## Tb2RuIn (Fm-3m)
a learned potential, Reuss's bound at 300 K, on a structure that the potential relaxed and DFT didn't results
MLIP-predicted bulk modulus (Reuss average) at 300 K: 88.5 GPa

## TlInPb2 (P4/mmm)
linear response in PBEsol results
electron-phonon coupling constant λ: 1.12

## TaTlP2 (I4/mcm)
r2SCAN+rVV10 results
formation energy per atom: 0.01 eV per atom

## Sr2Pb2Al2O7 (P-3m1)
DFT-r2SCAN results
effective mass of electrons: 0.50 m_e

## MgTcB4 (Cmmm)
DFT-r2SCAN results
ρ_calc: 4.81 g/cm^3
E_hull (compound itself excluded from the hull): 75 meV per atom
atomization energy per atom: 5.71 eV per atom
Fermi-level density of states: 0.24 per eV per atom

## β-LiAl (Fd-3m)
DFT-PBEsol results
room-temperature resistivity: 35.2 μΩ-cm
measured: resistivity 10 μΩ cm (NaTl type, approximate value)

## Ra2Pb(BO3)2 (C2/m)
DFT-r2SCAN results
formation energy per atom: -2.58 eV per atom

## W5GaSi2 (I4/mcm)
a learned potential, quasi-harmonic to first order, on a structure that the potential relaxed and DFT didn't results
MLIP-predicted CLTE at T = 300 K, averaged over the three axes: 6.8 ppm/K
mean αL (ML potential, 300–1000 K): 7.2 ppm/K
Grüneisen parameter γ at 300 K (MLIP): 2.00
thermal pressure coefficient αK_T at 300 K (MLIP): 5.19 MPa/K
αa(300 K) from a machine-learned interatomic potential: 3.9 ppm/K
coefficient of thermal expansion in the b direction at 300 K calculated with a machine learning interatomic potential: 3.9 ppm/K

## NiMnO2 (R-3m)
r2SCAN+U results
formation energy per atom: -1.60 eV per atom

## pyrochlore Y2Ti2O7
PBE0 results
formation energy per atom: -3.52 eV per atom
measured: formation enthalpy -3870 kJ/mol (powder, 298.15 K, oxide melt solution calorimetry)

## Ba2SbI (R-3m)
DFT-HSE06 results
computed direct band gap: 1.60 eV

## GeAs2 (Pnma)
DFT-r2SCAN results
remark: without LO-TO splitting
ω_max(Γ): 281 cm^-1